Computed values

B2 MnPd was studied in SevenNet-0 (machine-learned potential) (remark: not the ground state), where its volume equals 15 Å³ per atom. As measured, MnPd (Pm-3m) has a volume of 15.63 Å³/atom (diffraction).
CaF2-type CoSi<sub>2</sub> was studied in SevenNet-0 (machine-learned potential), where its volume equals 13 Å³ per atom. When it is measured, the volume is 12.87 Å³/atom (diffraction).
Within DFT-PBEsol, K<sub>2</sub>PtC<sub>2</sub> [P-3m1] is found to have a volume of 23 Å³ per atom.
In2Al2As3Sb [Pmm2] was studied in DFT-PBEsol, where its volume equals 27 Å³ per atom.
diamond-cubic Ge [Fd-3m] was studied in GFN1-xTB (tight binding), where its volume equals 24 Å³ per atom. Measurements on it find a volume of 22.64 Å³/atom (298 K, diffraction).
Within DFT-PBE, TaTiSi<sub>2</sub> [Cmmm] is found to have a volume of 15 Å³ per atom.
Within PET-MAD-S 1.6 (machine-learned potential), Cd<sub>2</sub>TeSe [P-4m2] is found to have a volume of 32 Å³ per atom.
Zr3SSe5 [Cm] was studied in r2SCAN+D3(BJ), where its volume equals 25 Å³ per atom.
Within PET-OMat-S (machine-learned potential), PdSn<sub>4</sub> [Ccce] is found to have a volume of 25 Å³ per atom. In experiments on PdSn4 (Ccce), the volume is 23.55 Å³/atom (diffraction).
Within DFT-r2SCAN, Ta<sub>2</sub>O<sub>5</sub> [Cm] is found to have a volume of 13 Å³ per atom. In the lab, Ta2O5 (Pmmm) shows a volume of 12.73 Å³/atom (diffraction).
Within GFN1-xTB (tight binding), GeCSi<sub>6</sub> [R3] is found to have a volume of 18 Å³ per atom.
In<sub>3</sub>AlGaP<sub>3</sub>As<sub>2</sub> [Cm] was studied in PET-MAD-S 1.6 (machine-learned potential), where its volume equals 24 Å³ per atom.